compound	space group	case	functional	remark	result	measured
Y3TiCo8	R3m	-	r²SCAN	doubtful	unit cell dimension a 5.007 angstrom; c lattice constant 24.29 angstrom; ρ_calc 7.425 g cm⁻³; mean nearest-neighbor separation 2.593 angstrom; minimum first-shell distance around Ti 2.814 angstrom; maximum first-shell bond length around titanium 3.044 angstrom	-
FeC₆Ge₂N₆	P3̄	-	r²SCAN+rVV10	doubtful: the cell's symmetry or starting geometry may have kept it from a lower structure	unit cell dimension a 7.202 angstrom; c lattice constant 5.211 angstrom; ρ_calc 2.534 g cm⁻³	-
Co₃PtCu	R3m	P = 10 GPa	r²SCAN	-	unit cell dimension a 2.561 angstrom; c lattice constant 30.79 angstrom; ρ_calc 12.40 g cm⁻³; mean nearest-neighbor separation 2.461 angstrom; minimum first-shell distance around Cu 2.490 angstrom; maximum first-shell bond length around copper 2.561 angstrom	-
AgCO₃	R3̄c	(0001) in-plane biaxial strain of +2%	r²SCAN	-	unit cell dimension a 5.063 angstrom; c lattice constant 15.53 angstrom; ρ_calc 4.851 g cm⁻³; mean nearest-neighbor separation 1.494 angstrom; minimum first-shell distance around Ag 2.314 angstrom; maximum first-shell bond length around silver 2.314 angstrom	-
Gd3AlO	P-4m2	at 1.5 GPa	GGA-PBEsol	-	unit cell dimension a 4.699 angstrom; c lattice constant 4.702 angstrom; ρ_calc 8.234 g cm⁻³; mean nearest-neighbor separation 2.544 angstrom; minimum first-shell distance around Al 3.319 angstrom; maximum first-shell bond length around aluminum 3.328 angstrom	-
EuZnIn	Imm2	+1.6% biaxial strain in the (001) plane	GGA-PBEsol	-	unit cell dimension a 4.817 angstrom; length of lattice vector b 7.618 angstrom; c lattice constant 7.929 angstrom; ρ_calc 7.583 g cm⁻³; mean nearest-neighbor separation 2.907 angstrom; minimum first-shell distance around In 2.733 angstrom	-
IrAlO4	I41md	at 10 GPa	r²SCAN	-	unit cell dimension a 6.188 angstrom; c lattice constant 5.923 angstrom; ρ_calc 8.293 g cm⁻³; mean nearest-neighbor separation 1.869 angstrom; minimum first-shell distance around Ir 1.898 angstrom; maximum first-shell bond length around iridium 1.962 angstrom	-
NbWSi₃C₅	P3m1	-	GGA-PBEsol	-	unit cell dimension a 3.133 angstrom; c lattice constant 13.52 angstrom; ρ_calc 6.087 g cm⁻³; mean nearest-neighbor separation 1.929 angstrom	-
Li₇Mn₅O₁₂	P2/m	(100) in-plane biaxial strain of -2%	GGA-PBEsol	-	unit cell dimension a 4.893 angstrom; length of lattice vector b 8.264 angstrom; c lattice constant 4.900 angstrom; ρ_calc 4.545 g cm⁻³; mean nearest-neighbor separation 1.927 angstrom; minimum first-shell distance around Mn 1.873 angstrom	-
cubic SrVO₃	-	-	r²SCAN	-	unit cell dimension a 3.841 angstrom; ρ_calc 5.468 g cm⁻³; mean nearest-neighbor separation 2.079 angstrom; minimum first-shell distance around Sr 2.716 angstrom; maximum first-shell bond length around strontium 2.716 angstrom	a = 3.842 Å (cubic perovskite, powder X-ray diffraction)
Fe₇Co₅PtNi	P4mm	P = 20 GPa	r²SCAN	-	unit cell dimension a 2.752 angstrom; c lattice constant 20.02 angstrom; ρ_calc 10.29 g cm⁻³; mean nearest-neighbor separation 2.398 angstrom; minimum first-shell distance around Co 2.371 angstrom; maximum first-shell bond length around cobalt 2.774 angstrom	-
Ba₂YInAg₂S₂Se₄	C2/m	ε_[100] = +0.75%, uniaxial	HSE	-	unit cell dimension a 13.98 angstrom; length of lattice vector b 4.192 angstrom; c lattice constant 10.57 angstrom; ρ_calc 5.759 g cm⁻³; mean nearest-neighbor separation 2.718 angstrom; minimum first-shell distance around S 2.544 angstrom	-
Ta₂VWN₄	P3m1	-	r²SCAN	-	unit cell dimension a 2.862 angstrom; c lattice constant 11.39 angstrom; ρ_calc 13.42 g cm⁻³; mean nearest-neighbor separation 2.160 angstrom; minimum first-shell distance around N 2.093 angstrom; maximum first-shell bond length around nitrogen 2.244 angstrom	-
CaMg₂Ir	Cmcm	(001) in-plane biaxial strain of +0.5%	r²SCAN	-	unit cell dimension a 4.265 angstrom; length of lattice vector b 10.44 angstrom; c lattice constant 7.971 angstrom; ρ_calc 5.259 g cm⁻³; mean nearest-neighbor separation 2.785 angstrom; minimum first-shell distance around Ir 2.707 angstrom	-
Pt₆ZnSb	P4/mmm	-	r²SCAN	-	unit cell dimension a 3.968 angstrom; c lattice constant 7.963 angstrom; ρ_calc 17.98 g cm⁻³; mean nearest-neighbor separation 2.768 angstrom; minimum first-shell distance around Zn 2.756 angstrom; maximum first-shell bond length around zinc 2.806 angstrom	-
Y₂MnZrS₆	R3	-	HSE	-	unit cell dimension a 6.672 angstrom; c lattice constant 17.87 angstrom; ρ_calc 3.734 g cm⁻³; mean nearest-neighbor separation 2.569 angstrom; minimum first-shell distance around Zr 2.524 angstrom; maximum first-shell bond length around zirconium 2.612 angstrom	-
PtSbS	P2₁3	P = 4 GPa	r²SCAN	-	unit cell dimension a 6.174 angstrom; ρ_calc 9.848 g cm⁻³; mean nearest-neighbor separation 2.523 angstrom; minimum first-shell distance around Sb 2.517 angstrom; maximum first-shell bond length around antimony 2.618 angstrom; relative volume variation -3.265 %	PtSbS (ullmannite-type cubic, P213) at ambient pressure: a = 6.174 Å (300 K, powder X-ray diffraction)
FeTi₂Ga₂	P4/mbm	(001) in-plane biaxial strain of +3%	GGA-PBEsol	-	unit cell dimension a 6.544 angstrom; c lattice constant 3.499 angstrom; ρ_calc 6.451 g cm⁻³; mean nearest-neighbor separation 2.517 angstrom; minimum first-shell distance around Ga 2.506 angstrom; maximum first-shell bond length around gallium 2.662 angstrom	-
MnTe (manganese(II) telluride)	P6₃/mmc	(0001) in-plane biaxial strain of +2%	GGA-PBEsol	-	unit cell dimension a 4.069 angstrom; c lattice constant 6.132 angstrom; ρ_calc 6.894 g cm⁻³; mean nearest-neighbor separation 2.805 angstrom; minimum first-shell distance around Te 2.805 angstrom; maximum first-shell bond length around tellurium 2.805 angstrom	unstrained MnTe (NiAs type, P63/mmc): a = 4.14, c = 6.7 Å; unstrained MnTe (hexagonal, P63/mmc): density = 6 g/cm³ (298 K)
ZnO	F-43m	-	GGA-PBEsol	-	unit cell dimension a 4.551 angstrom; ρ_calc 5.734 g cm⁻³; mean nearest-neighbor separation 1.971 angstrom; minimum first-shell distance around O 1.971 angstrom; maximum first-shell bond length around oxygen 1.971 angstrom	a = 4.47 Å (zinc-blende); ZnO (P63mc): density = 5.66 g/cm³ (300 K)
WRu₃O₈	C2/m	P = 5 GPa	GGA-PBEsol	-	unit cell dimension a 9.435 angstrom; length of lattice vector b 5.609 angstrom; c lattice constant 4.709 angstrom; ρ_calc 8.197 g cm⁻³; mean nearest-neighbor separation 1.932 angstrom; average W-site bond length (6 nearest neighbors) 1.930 angstrom	-
UPdSb₂	P4/nmm	-	GGA-PBEsol	-	unit cell dimension a 4.304 angstrom; c lattice constant 9.435 angstrom; ρ_calc 11.17 g cm⁻³; mean nearest-neighbor separation 2.910 angstrom; minimum first-shell distance around Sb 2.746 angstrom; maximum first-shell bond length around antimony 3.217 angstrom	-
In₄AlN₃As₂	Cm	ε_[010] = +1%, uniaxial	r²SCAN	-	unit cell dimension a 12.40 angstrom; length of lattice vector b 3.754 angstrom; c lattice constant 9.360 angstrom; ρ_calc 6.070 g cm⁻³; mean nearest-neighbor separation 2.175 angstrom; minimum first-shell distance around Al 1.873 angstrom	-
Hf₆CN₅	C2/m	-	GGA-PBEsol	-	unit cell dimension a 13.92 angstrom; length of lattice vector b 3.189 angstrom; c lattice constant 6.375 angstrom; ρ_calc 13.90 g cm⁻³; mean nearest-neighbor separation 2.237 angstrom; lattice parameter β (conventional cell) 103.3 °	-